PBE predicts that Ce7Ni3 (P63mc, No. 186) has a Ce spin magnetic moment m_s of 0.00 Bohr magnetons. r²SCAN gives beta-NaBH4 (P42/nmc, No. 137) a cohesive energy (E_c) of 3.15 eV per atom. revPBE+D3 predicts that perovskite KCoF3 (Pm-3m) (remark: the highest polar mode's) has a zone-center TO phonon frequency of 381 cm-1. rVV10 gives spinel ZnFe2O4 (Fd-3m) (remark: the same as without the splitting, since it is a metal in rVV10) an ω_max(Γ) with LO-TO splitting of 670 cm-1. PBEsol predicts that hexagonal Pd2Ge has a heat of formation of -0.58 eV per atom. MS2 predicts that TlAsSe2 (P21/c) has a heat of formation of -0.22 eV per atom. r2SCANh gives B1 LiBr (remark: of the electrons alone, at long wavelengths) a refractive index n of 1.78 and an optical birefringence of 0.000. Experimentally, it has a refractive index of 1.784 (NaCl type, at 589 nm, 291 K). optB88-vdW predicts that LuFe2O4 (R-3m, No. 166) has a heat of formation of -2.24 eV per atom. rVV10 predicts that half-Heusler TiNiSn has a heat of formation of -0.48 eV per atom. AM05 predicts that spinel LiTi2O4 (Fd-3m, No. 227) has a longitudinal sound speed of 7.80 km/s, a transverse speed of sound of 4.30 km/s and a θ_D of 650 K. Measurements on LiTi2O4 (Fd-3m) find a Debye temperature of 685 K (spinel, 10 K, calorimetric, specific heat T^3 term). rev-vdW-DF2 predicts that Dy4GaSbS9 (Aea2, No. 41) has a volume per atom of 21.6 A^3/atom. Experimentally, it has a volume of 21.73 Å³/atom (293 K, diffraction). PBE predicts that hübnerite (MnWO4) has a heat of formation of -1.96 eV per atom. Experiment gives it a formation enthalpy of -312.5 kcal/mol (298 K, combustion calorimetry). r2SCANh predicts that Ruddlesden-Popper Ba3Zr2S7 (P42/mnm, No. 136) has a volume per atom of 26.8 A^3/atom. Measurements on Ba3Zr2S7 (P42/mnm) find a volume of 26.32 Å³/atom (153 K, diffraction). r²SCAN gives ZrS3 (P21/m, No. 11) (remark: the highest of several in any direction) a zone-centre longitudinal optic mode frequency of 541 cm-1. MS2 predicts that orthorhombic α-CuSCN has a volume per atom of 16.2 A^3/atom. Experiment gives it a volume of 16.53 Å³/atom (diffraction). HSE06+D3 gives SrBi2O6 (P-31m, No. 162) a unit cell dimension a of 5.514 Å and a length of lattice vector c of 5.258 Å. Measurements on it find a = 5.541, c = 5.34 Å (diffraction).